{"formula": "Sn6SiO8", "sg": "P6_3mc, No. 186", "xc": "GGA-PBE", "cell parameter a [Å]": 7.405, "c [Å]": 12.06, "mass density [g/cm3]": 5.036, "average nearest-neighbor distance [Å]": 1.958, "shortest center-to-vertex distance in the Sn coordination polyhedron [Å]": 2.092, "distance from tin to the furthest atom in its first coordination sphere [Å]": 2.114, "experiment": "a = 7.374, c = 11.96 Å (diffraction)"}
{"formula": "GaAl6Sb7", "sg": "I-4m2, No. 119", "xc": "GGA-PBEsol", "cell parameter a [Å]": 4.362, "c [Å]": 43.03, "mass density [g/cm3]": 4.397, "average nearest-neighbor distance [Å]": 2.667}
{"formula": "HgCo5O6", "sg": "P3m1, No. 156", "case": "at 8 GPa", "xc": "GGA-PBE", "cell parameter a [Å]": 3.088, "c [Å]": 16.91, "mass density [g/cm3]": 7.032, "average nearest-neighbor distance [Å]": 1.914, "average nearest-neighbor distance at the 4-coordinate Hg site [Å]": 2.418}
{"formula": "ordered Si3.5Ge0.5C3", "sg": "Cm, No. 8", "case": "at 8 GPa", "xc": "r²SCAN", "cell parameter a [Å]": 10.91, "lattice parameter b [Å]": 3.036, "c [Å]": 9.722, "mass density [g/cm3]": 3.546, "average nearest-neighbor distance [Å]": 1.821, "shortest center-to-vertex distance in the Si coordination polyhedron [Å]": 1.819}
{"formula": "Li3Fe3NbO8", "sg": "R-3m", "xc": "GGA-PBE", "cell parameter a [Å]": 6.030, "c [Å]": 14.91, "mass density [g/cm3]": 4.342, "average nearest-neighbor distance [Å]": 2.056, "shortest center-to-vertex distance in the Nb coordination polyhedron [Å]": 1.995, "distance from niobium to the furthest atom in its first coordination sphere [Å]": 1.995}
{"formula": "Sm3Cr2P3", "sg": "Cmcm", "xc": "GGA-PBE", "cell parameter a [Å]": 3.986, "lattice parameter b [Å]": 11.36, "c [Å]": 13.80}
{"formula": "T′-La2CuO4", "sg": "I4/mmm, No. 139", "case": "+3.6% uniaxial strain along [110]", "xc": "GGA-PBEsol", "cell parameter a [Å]": 4.020, "c [Å]": 12.39, "mass density [g/cm3]": 6.729, "average nearest-neighbor distance [Å]": 2.215, "shortest center-to-vertex distance in the La coordination polyhedron [Å]": 2.369, "distance from lanthanum to the furthest atom in its first coordination sphere [Å]": 2.369, "experiment": "unstrained La2CuO4 (Cmce): density 7.03 g/cm³ (single crystal, annealed in N2); unstrained La2CuO4 (K2NiF4 type, I4/mmm): a = 3.79, c = 13.19 Å (oxygen excess delta, non-superconducting)"}
{"formula": "ordered Ge0.5Si0.5O2", "sg": "Cmmm, No. 65", "case": "+1.5% uniaxial strain along [100]", "xc": "GGA-PBEsol", "cell parameter a [Å]": 6.153, "lattice parameter b [Å]": 6.139, "c [Å]": 2.771, "mass density [g/cm3]": 5.227, "average nearest-neighbor distance [Å]": 1.817, "shortest center-to-vertex distance in the Si coordination polyhedron [Å]": 1.793}
{"formula": "α-ThSi2-type SrSi2", "case": "+1.5% biaxial strain in the (110) plane", "xc": "GGA-PBE", "cell parameter a [Å]": 4.483, "c [Å]": 14.04, "mass density [g/cm3]": 3.386, "average nearest-neighbor distance [Å]": 2.649, "shortest center-to-vertex distance in the Si coordination polyhedron [Å]": 2.356, "distance from silicon to the furthest atom in its first coordination sphere [Å]": 2.521, "experiment": "SrSi2 (α-ThSi2 type, I41/amd): density 3.51 g/cm³ (high-pressure high-temperature synthesised form, X-ray diffraction); unstrained SrSi2 (α-ThSi2 type, I41/amd): a = 4.438, c = 13.83 Å"}
{"formula": "ordered In0.5Ga0.5N", "sg": "R3m, No. 160", "case": "+0.5% uniaxial strain along [0001]", "xc": "GGA-PBEsol", "cell parameter a [Å]": 3.346, "c [Å]": 16.63, "mass density [g/cm3]": 6.566, "average nearest-neighbor distance [Å]": 1.995, "shortest center-to-vertex distance in the In coordination polyhedron [Å]": 2.108, "distance from indium to the furthest atom in its first coordination sphere [Å]": 2.172}
{"formula": "Sc3In2Ga3", "sg": "P-6m2, No. 187", "case": "+2% uniaxial strain along [0001]", "xc": "LDA", "cell parameter a [Å]": 6.270, "c [Å]": 4.672, "mass density [g/cm3]": 5.989, "average nearest-neighbor distance [Å]": 2.878, "shortest center-to-vertex distance in the In coordination polyhedron [Å]": 2.973, "distance from indium to the furthest atom in its first coordination sphere [Å]": 3.142}
{"formula": "BaCdPF", "sg": "P4/nmm, No. 129", "case": "+4.5% biaxial strain in the (001) plane", "xc": "LDA", "cell parameter a [Å]": 4.444, "c [Å]": 8.709, "mass density [g/cm3]": 5.786, "average nearest-neighbor distance [Å]": 2.647, "shortest center-to-vertex distance in the Cd coordination polyhedron [Å]": 2.696, "distance from cadmium to the furthest atom in its first coordination sphere [Å]": 3.143, "experiment": "unstrained BaCdPF (P4/nmm): a = 4.33 Å (powder)"}
{"formula": "TiCo2Al", "sg": "P4/mmm", "case": "+2% biaxial strain in the (001) plane", "xc": "GGA-PBE", "cell parameter a [Å]": 3.005, "c [Å]": 5.603, "mass density [g/cm3]": 6.327, "average nearest-neighbor distance [Å]": 2.544, "shortest center-to-vertex distance in the Al coordination polyhedron [Å]": 2.546, "distance from aluminum to the furthest atom in its first coordination sphere [Å]": 2.546}
{"formula": "KMnAlF6", "sg": "Imma, No. 74", "xc": "PBE+U", "cell parameter a [Å]": 7.235, "lattice parameter b [Å]": 7.342, "c [Å]": 10.20}
{"formula": "Zn6STe5", "sg": "Cm", "case": "+1% biaxial strain in the (010) plane", "xc": "GGA-PBE", "cell parameter a [Å]": 16.02, "lattice parameter b [Å]": 4.245, "c [Å]": 10.28, "mass density [g/cm3]": 5.251, "average nearest-neighbor distance [Å]": 2.575, "shortest center-to-vertex distance in the Te coordination polyhedron [Å]": 2.630}
{"formula": "Ga2NP", "sg": "P3m1, No. 156", "case": "-3.6% biaxial strain in the (0001) plane", "xc": "GGA-PBEsol", "cell parameter a [Å]": 3.376, "c [Å]": 5.946, "mass density [g/cm3]": 5.216, "average nearest-neighbor distance [Å]": 2.039, "shortest center-to-vertex distance in the P coordination polyhedron [Å]": 2.225, "distance from phosphorus to the furthest atom in its first coordination sphere [Å]": 2.352}
{"formula": "CuGaSSe", "sg": "P3m1, No. 156", "case": "-1% biaxial strain in the (11-20) plane", "xc": "GGA-PBE", "cell parameter a [Å]": 3.919, "c [Å]": 6.348, "mass density [g/cm3]": 4.755, "average nearest-neighbor distance [Å]": 2.345, "shortest center-to-vertex distance in the Ga coordination polyhedron [Å]": 2.377, "distance from gallium to the furthest atom in its first coordination sphere [Å]": 2.473}
{"formula": "Pb2CGe", "sg": "P6_3mc, No. 186", "case": "+1.2% uniaxial strain along [1-100]", "xc": "GGA-PBE", "cell parameter a [Å]": 4.143, "c [Å]": 14.15, "mass density [g/cm3]": 7.950, "average nearest-neighbor distance [Å]": 2.462, "shortest center-to-vertex distance in the C coordination polyhedron [Å]": 2.342, "distance from carbon to the furthest atom in its first coordination sphere [Å]": 2.477}
{"formula": "TaWN2", "sg": "Pmm2", "case": "-1.5% biaxial strain in the (001) plane", "xc": "r²SCAN", "cell parameter a [Å]": 2.838, "lattice parameter b [Å]": 8.569, "c [Å]": 5.060, "mass density [g/cm3]": 15.90, "average nearest-neighbor distance [Å]": 2.181, "shortest center-to-vertex distance in the W coordination polyhedron [Å]": 2.170}
{"formula": "α-LiGaO2", "case": "-0.5% uniaxial strain along [0001]", "xc": "GGA-PBEsol", "cell parameter a [Å]": 2.918, "c [Å]": 14.36, "mass density [g/cm3]": 5.114, "average nearest-neighbor distance [Å]": 2.036, "shortest center-to-vertex distance in the Ga coordination polyhedron [Å]": 2.003, "distance from gallium to the furthest atom in its first coordination sphere [Å]": 2.003, "experiment": "unstrained LiGaO2 (phase not stated): density 4187 kg/m³, or 4.187 g/cm³ (single crystal, orthorhombic 2mm); unstrained LiGaO2 (α, trigonal, R-3m): a = 2.911, c = 14.47 Å"}
{"formula": "InGa3N3Sb", "sg": "Pmm2, No. 25", "case": "-0.8% uniaxial strain along [100]", "xc": "GGA-PBE", "cell parameter a [Å]": 3.236, "lattice parameter b [Å]": 7.887, "c [Å]": 5.031, "mass density [g/cm3]": 6.307, "average nearest-neighbor distance [Å]": 2.133, "shortest center-to-vertex distance in the Sb coordination polyhedron [Å]": 2.746}
{"formula": "Mo2N", "sg": "I4_1/amd, No. 141", "xc": "GGA-PBEsol", "cell parameter a [Å]": 4.216, "c [Å]": 7.957, "mass density [g/cm3]": 9.671, "average nearest-neighbor distance [Å]": 2.075, "shortest center-to-vertex distance in the Mo coordination polyhedron [Å]": 2.075, "distance from molybdenum to the furthest atom in its first coordination sphere [Å]": 2.110, "experiment": "a = 4.21, c = 8.06 Å (tetragonal), density 9.3 g/cm³ (β, tetragonal)"}
{"formula": "Pd3Ru2PtSi3", "sg": "Amm2", "case": "+2% biaxial strain in the (001) plane", "xc": "GGA-PBEsol", "cell parameter a [Å]": 3.761, "lattice parameter b [Å]": 10.93, "c [Å]": 6.170, "mass density [g/cm3]": 10.48, "average nearest-neighbor distance [Å]": 2.401, "shortest center-to-vertex distance in the Pt coordination polyhedron [Å]": 2.364}
{"formula": "NaMg2BO3F2", "sg": "R32", "case": "at 5 GPa", "xc": "r²SCAN", "cell parameter a [Å]": 4.773, "c [Å]": 15.41, "mass density [g/cm3]": 2.759, "average nearest-neighbor distance [Å]": 1.729, "average nearest-neighbor distance at the 4-coordinate Mg site [Å]": 1.888}
{"formula": "Hg4SeTe3", "sg": "R3m", "case": "-0.5% uniaxial strain along [0001]", "xc": "GGA-PBE", "cell parameter a [Å]": 4.654, "c [Å]": 45.23, "mass density [g/cm3]": 7.422, "average nearest-neighbor distance [Å]": 2.816, "shortest center-to-vertex distance in the Te coordination polyhedron [Å]": 2.864, "distance from tellurium to the furthest atom in its first coordination sphere [Å]": 2.888}
{"formula": "PbBrI", "sg": "P3m1, No. 156", "xc": "rev-vdW-DF2", "cell parameter a [Å]": 4.494, "c [Å]": 6.640, "mass density [g/cm3]": 5.919, "average nearest-neighbor distance [Å]": 3.127}
{"formula": "Y2O2Se", "sg": "P-3m1", "case": "+1% uniaxial strain along [0001]", "xc": "GGA-PBE", "cell parameter a [Å]": 3.835, "c [Å]": 6.903, "mass density [g/cm3]": 5.454, "average nearest-neighbor distance [Å]": 2.428, "shortest center-to-vertex distance in the O coordination polyhedron [Å]": 2.287, "distance from oxygen to the furthest atom in its first coordination sphere [Å]": 2.304}
{"formula": "Hf10NiBi5", "sg": "I422, No. 97", "xc": "GGA-PBE", "cell parameter a [Å]": 11.24, "c [Å]": 5.623}
{"formula": "B2 MgAg", "sg": "Pm-3m", "xc": "GGA-PBE", "cell parameter a [Å]": 3.333, "mass density [g/cm3]": 5.925, "average nearest-neighbor distance [Å]": 2.887, "shortest center-to-vertex distance in the Mg coordination polyhedron [Å]": 2.887, "distance from magnesium to the furthest atom in its first coordination sphere [Å]": 2.887, "experiment": "a = 3.305 Å (CsCl type (B2)), density 6.111 g/cm³ (beta', single crystal, 77 K)"}
{"formula": "ordered W0.5Mo0.5S0.5Te1.5", "sg": "P3m1, No. 156", "case": "+2.4% biaxial strain in the (0001) plane", "xc": "rev-vdW-DF2", "cell parameter a [Å]": 3.523, "c [Å]": 13.44, "mass density [g/cm3]": 7.986, "average nearest-neighbor distance [Å]": 2.651, "shortest center-to-vertex distance in the Mo coordination polyhedron [Å]": 2.479, "distance from molybdenum to the furthest atom in its first coordination sphere [Å]": 2.748}
{"formula": "RbVCrO6", "sg": "Imma, No. 74", "case": "at 2 GPa", "xc": "LDA", "cell parameter a [Å]": 6.758, "lattice parameter b [Å]": 6.842, "c [Å]": 9.631, "mass density [g/cm3]": 4.242, "average nearest-neighbor distance [Å]": 1.917, "shortest center-to-vertex distance in the O coordination polyhedron [Å]": 1.772}
{"formula": "CsKH2F4", "sg": "I422", "xc": "GGA-PBEsol", "cell parameter a [Å]": 5.925, "c [Å]": 7.322, "mass density [g/cm3]": 3.230, "average nearest-neighbor distance [Å]": 1.596, "shortest center-to-vertex distance in the Cs coordination polyhedron [Å]": 2.939, "distance from cesium to the furthest atom in its first coordination sphere [Å]": 2.939}